Simulation summary

Crystal & Space group & System & Method & Remark & Result & measured \\
\hline
Hf4GaPbAs6 & I-42m & - & r²SCAN & - & elastic constant C$_{33}$ 202.4 GPa; elastic constant C$_{44}$ 21.93 GPa; Voigt-Reuss-Hill Poisson ratio ν$_{VRH}$ 0.324; polycrystalline longitudinal sound velocity 4.085 km/s; polycrystalline shear wave velocity 2.085 km/s; Debye temperature from elastic wave velocities 257.5 K & - \\
WMoC$_2$ & Amm2 & - & GGA-PBEsol & - & D(E) averaged from about 0.2 eV below to about 0.2 eV above E$_F$ 0.188 states/eV per atom & - \\
SrGeV$_2$O$_8$ & C2/m & - & r²SCAN & - & V/N 14 Å³/atom & - \\
Nb$_3$Pd & Pm-3n & on the lattice of V3Pd & LAK & - & D(E) averaged from about 0.2 eV below to about 0.2 eV above E$_F$ 0.887 states/eV per atom & - \\
TiNbMoGe & P4mm & - & HSE06 & - & enthalpy of formation -0.4 eV/atom & - \\
GeSi8C & R3m & - & HSE12 & - & D(E) averaged from about 0.2 eV below to about 0.2 eV above E$_F$ 0.016 states/eV per atom & - \\
Sr2LaFeO6 & Fm-3m & on the lattice of Ba2LaFeO6 & r2SCANh & - & magnetic moment per atom 0.3 μ_B/atom & - \\
RbTcF6 & Fm-3m & - & r²SCAN & doubtful & smallest first-neighbour distance of rubidium 2.803 Å; first-shell Rb bond distance (max.) 2.803 Å & - \\
SrMgPd$_2$ & R-3m & - & HSE06 & - & lowest Γ-point phonon frequency excluding acoustic modes (imaginary reported as negative) 80.78 cm^-1 & - \\
orthorhombic Ga2Se3 & Imm2 & - & r²SCAN & - & lowest Γ-point phonon frequency excluding acoustic modes (imaginary reported as negative) 52.17 cm^-1; orientation-averaged phonon thermal conductivity at room temperature 7.650 W m-1 K-1; directionally averaged lattice thermal conductivity at room temperature without isotope scattering 7.894 W m-1 K-1 & Ga2Se3 (phase not stated): thermal conductivity = 0.5 W/(m K) (298 K) \\
BN & P-6m2 & - & rVV10 & without LO-TO splitting & highest phonon wavenumber at q = 0 (without LO–TO splitting) 1329 cm^-1 & BN (hexagonal, AA' stacking, P63/mmc): highest zone-centre phonon = 1367 cm⁻¹ (infrared spectroscopy) \\
LaPtGe$_3$ & I4mm & - & r²SCAN & - & cell length a 4.533 Å; c 9.883 Å; theoretical density 9.025 g/cm³; average nearest-neighbour interatomic distance 2.639 Å & - \\
LaScS2 & R3m & on the lattice of LaYS2 & LDA (VWN) & doubtful & ⟨v$_F$⟩ 2.855 10⁵ m/s & - \\
InAl$_2$SbAs$_2$ & P3m1 & - & GGA-PBEsol & - & bulk elastic modulus 59 GPa & - \\
Cu3N & Pm-3m & +1.5% biaxial strain in the (001) plane & TASK & - & theoretical min. direct gap 1.002 eV & Cu3N (Pm-3m): smallest direct gap = 2.21 eV (film, deposited in pure N2 at 3.5 Pa, Tauc plot) \\
MgNi$_3$Ag$_2$ & P-3m1 & - & r²SCAN & - & theoretical density 8.474 g/cm³; average nearest-neighbour interatomic distance 2.599 Å; cell length a 4.252 Å; c 5.207 Å; average distance from the Ni site to the atoms in its nearest-neighbour shell 2.738 Å & - \\